Computed values

Crystal & Space group & Method & Remark & E$_{form}$ [eV atom⁻¹] & experimental value \\
\hline
FeCoPt4Ni6 & Immm & PET-OMat-S (machine-learned potential) & - & -0.1 & - \\
SrAg$_{2}$GeS$_{4}$ & I222, orthorhombic & PET-MAD-S 1.6 (machine-learned potential) & - & -0.9 & - \\
CsKPdH$_{4}$ & I-4m2, tetragonal & r2SCAN+D3(BJ)-ATM & doubtful: it includes the strain energy of another functional's geometry & -0.3 & - \\
RbK3C4O4 & Amm2, #38 & hybrid DFT (HSE06) & - & -0.9 & - \\
Pt4Cu5Ge & P-1 & hybrid DFT (HSE06) & doubtful: it includes the strain energy of another functional's geometry & -0.3 & - \\
Sn$_{2}$BiSbSe$_{2}$S$_{3}$ & Cm, monoclinic & DFT (r2SCAN) & - & -0.3 & - \\
BeZnGe2As4 & I-42m & DFT-PBEsol & - & -0.1 & - \\
HfVSn$_{2}$O$_{8}$ & Immm, orthorhombic & DFT (r2SCAN) & - & -2.5 & - \\
Rh$_{5}$Co$_{8}$Ni$_{3}$ & P3m1, trigonal & DFT (LDA) & doubtful: it includes the strain energy of another functional's geometry & 0.1 & - \\
VHf2TaC4 & R-3m & hybrid DFT (HSE06) & doubtful: it includes the strain energy of another functional's geometry & -0.8 & - \\
Sr2Pt2AlGa3Si2 & C2 & DFT (r2SCAN) & - & -0.8 & - \\
Cu$_{4}$ZnCdGe$_{2}$S$_{2}$Se$_{6}$ & Cm, monoclinic & hybrid DFT (HSE06) & - & -0.5 & - \\
Ir$_{4}$CuGa$_{3}$ & I4/mmm, tetragonal & DFT (r2SCAN) & - & -0.3 & - \\
Sc$_{4}$Sb$_{3}$Te & Cmmm, orthorhombic & DFT (r2SCAN) & - & -1.2 & - \\
Ti$_{2}$TaSb & P4/mmm, tetragonal & DFT (r2SCAN) & - & -0.4 & - \\
NbMoHf$_{2}$O$_{8}$ & C222, orthorhombic & LAK & doubtful: it includes the strain energy of another functional's geometry & -3.2 & - \\
Ti4Ru5Sn & P4/mmm & DFT (LDA) & doubtful: it includes the strain energy of another functional's geometry & -0.6 & - \\
Cs$_{2}$KRbTe$_{6}$ & Cm, monoclinic & DFT-PBEsol & - & -0.7 & - \\
Be$_{2}$Zn$_{3}$SSe$_{4}$ & Cm, monoclinic & r2SCAN+SOC & doubtful: it includes the strain energy of another functional's geometry & -0.9 & - \\
Ti$_{4}$NiZn & P4/mmm, tetragonal & DFT (LDA) & doubtful: it includes the strain energy of another functional's geometry & -0.2 & - \\
Pd$_{2}$AgSn$_{4}$ & R-3m, rhombohedral & hybrid DFT (HSE06) & doubtful: it includes the strain energy of another functional's geometry & -0.4 & - \\
Sc$_{2}$SnS$_{4}$ & P4/mmm, tetragonal & DFT-PBEsol & - & -1.3 & - \\
TaGeTe$_{4}$ & Cmc2$_{1}$, orthorhombic & MS-PBEl & doubtful: it includes the strain energy of another functional's geometry & -0.2 & - \\
InAlS2Se & Cmc21 & MACE-MPA-0+D3(BJ) (machine-learned potential) & - & -0.8 & - \\
NbSi2C3 & Imm2 & hybrid DFT (HSE06) & doubtful: it includes the strain energy of another functional's geometry & 0.1 & - \\
TiMn$_{2}$Pt$_{3}$ & Cmmm, orthorhombic & DFT (LDA) & not the ground state; doubtful: it includes the strain energy of another functional's geometry & -0.5 & - \\
Nb$_{4}$CoRh$_{3}$ & Fmm2, orthorhombic & SevenNet-l3i5 (machine-learned potential) & - & -0.3 & - \\
LaLu$_{2}$NbO$_{7}$ & Cmcm, orthorhombic & DFT-PBEsol & - & -3.4 & - \\
Ti$_{3}$GaC & P4/mbm, tetragonal & hybrid DFT (HSE06) & doubtful: it includes the strain energy of another functional's geometry & -0.7 & - \\
CoCuAu$_{4}$Sn$_{8}$ & P-1, triclinic & optB88-vdW & doubtful: it includes the strain energy of another functional's geometry & -0.1 & - \\
Fe$_{2}$Ir & C2/m, monoclinic & hybrid DFT (HSE06) & doubtful: it includes the strain energy of another functional's geometry & -0.2 & - \\
K$_{2}$UO$_{4}$ & I4/mmm, tetragonal & r2SCAN+D3(BJ)-ATM & - & -2.9 & formation enthalpy -1920 kJ/mol (298.15 K, solution calorimetry) \\